With PET-OMat-S (machine-learned potential), we obtain for PrAgAl₃ [I4mm, #107] a formation energy of -0.43 eV/atom. Calculations on Fe2Pd8Ga [C2/m] with DFT-r2SCAN (remark: doubtful: it includes the strain energy of another functional's geometry) yield a formation energy of -0.26 eV/atom. Calculations on Co₂PtAl₃ [Cmmm, #65] with r2SCAN+rVV10 yield a formation energy of -0.66 eV/atom. Calculations on TaRhAl5 [P4/mmm] with rSCAN yield a formation energy of -0.48 eV/atom. With DFT-r2SCAN, we obtain for Ca2AgSbS4 [Imma] (Imma order with 62% unlike pairs) a formation energy of -1.26 eV/atom. With BLYP, we obtain for Pt₆SiSb [P4/mmm, #123] a formation energy of -0.10 eV/atom. With DFT-PBEsol, we obtain for Zr₆C₃N₂ [C2/m, #12] a formation energy of -1.33 eV/atom. With DFT-r2SCAN, we obtain for NiAgB₂Cl₈ [P3̄m1, #164] a formation energy of -0.73 eV/atom. With r2SCAN+rVV10+SOC, we obtain for Cu2Te [C2/m] a formation energy of -0.05 eV/atom. In the lab, Cu2Te (phase not stated) shows a formation enthalpy of -10 kcal/mol (298 K). Calculations on Ni₃Sn [Pmmn, #59] with DFT-PBEsol yield a formation energy of -0.23 eV/atom. In the lab, Ni3Sn (P63/mmc) shows a formation enthalpy of -93.8 kJ/mol. With DFT-HSE06, we obtain for AgCuHgGeS₄ [Ama2, #40] (remark: doubtful: it includes the strain energy of another functional's geometry) a formation energy of -0.21 eV/atom. Calculations on In₂GaP₂As [I4mm, #107] with DFT-HSE06 (remark: doubtful: it includes the strain energy of another functional's geometry) yield a formation energy of 0.02 eV/atom.